PBEsol gives ordered In₀.₅Ga₀.₅ [Fd3̄m] a volume of 22.1 Å³ per atom.

SOGGA predicts that Zn₆Au₃CdRh₂ [I4mm] has a volume of 14.7 Å³ per atom.

LDA predicts that CClN [Pmmn] (at 1.5 GPa) has a volume of 15.7 Å³ per atom. As measured, CClN (Pmmn) at ambient pressure has a volume of 21.63 Å³/atom (diffraction).

PET-OMat-S (machine-learned potential) predicts that CdPt₃ [Cmmm] has a volume of 16.4 Å³ per atom.

PBEsol gives RbMgH₃ (rubidium magnesium hydride) [R3̄m] a volume of 14.8 Å³ per atom.

r2SCAN gives LiNbO3-type zinc metagermanate (-1% uniaxial strain along [11-20]) a volume of 9.4 Å³ per atom.

PET-MAD-S 1.6 (machine-learned potential) predicts that LiBa₂ [I4/mcm] has a volume of 50.2 Å³ per atom.

PBEsol gives Mg5Si [P-62m] a volume of 20.6 Å³ per atom.

HSE06 predicts that Cs2Sn2Br5I [Amm2] has a volume of 41.9 Å³ per atom.

PET-OMat-S (machine-learned potential) gives AgSiAs [R3m] a volume of 23.8 Å³ per atom.

HSEsol gives LiGaSeS [I212121] (-1.5% biaxial strain in the (001) plane) a volume of 20.8 Å³ per atom.

PBEsol gives FrYO2 [P63/mmc] a volume of 18.7 Å³ per atom.

WC predicts that Al₂LaScSi₂ [P3̄m1] has a volume of 19.9 Å³ per atom.

PET-OMat-S (machine-learned potential) gives IrKSe₂ [R3m] a volume of 23.7 Å³ per atom.

WC predicts that Al₆RhSr [P4/mmm] has a volume of 19.6 Å³ per atom.

TPSS predicts that SnZrScC [P6₃mc] has a volume of 18.1 Å³ per atom.